DFT results

DFT-LDA run on rock salt NbC finished: density of states N(E) averaged over approximately E_F ± 0.2 eV = 0.372 states/eV per atom
DFT (PBE) run on Ni₄B₃ (space group C2/c), +1% biaxial strain in the (100) plane finished: length of lattice vector a = 6.325 Å, b-axis length = 4.944 Å, lattice parameter c = 7.926 Å, calculated density = 7.318 g/cm³, mean distance to the closest neighbouring atom = 1.998 Å, shortest B–neighbor distance in the first coordination shell = 1.876 Å; vs experiment: Ni4B3 (C2/c): a = 6.428, b = 4.88, c = 7.819 Å (crystal structure refinement, on the paper's own axes); unstrained Ni4B3 (monoclinic, C2/c): density 7.43 g/cm³ (theoretical density)